Simulation summary

Within DFT (r2SCAN), the rubidium iron arsenide RbFe2As2 in No. 139 is found to have a cell parameter a of 3.637 angstrom, a c lattice constant of 15.46 angstrom, a crystallographic density Dx of 5.636 g/cm^3, an average distance from each atom to its closest neighbor of 2.598 angstrom and a Fe–neighbour distance averaged over the 4 closest atoms of 2.381 angstrom. Measurements on it find a = 3.871, c = 14.464 Å (tetragonal ThCr2Si2 type, 300 K, powder X-ray diffraction).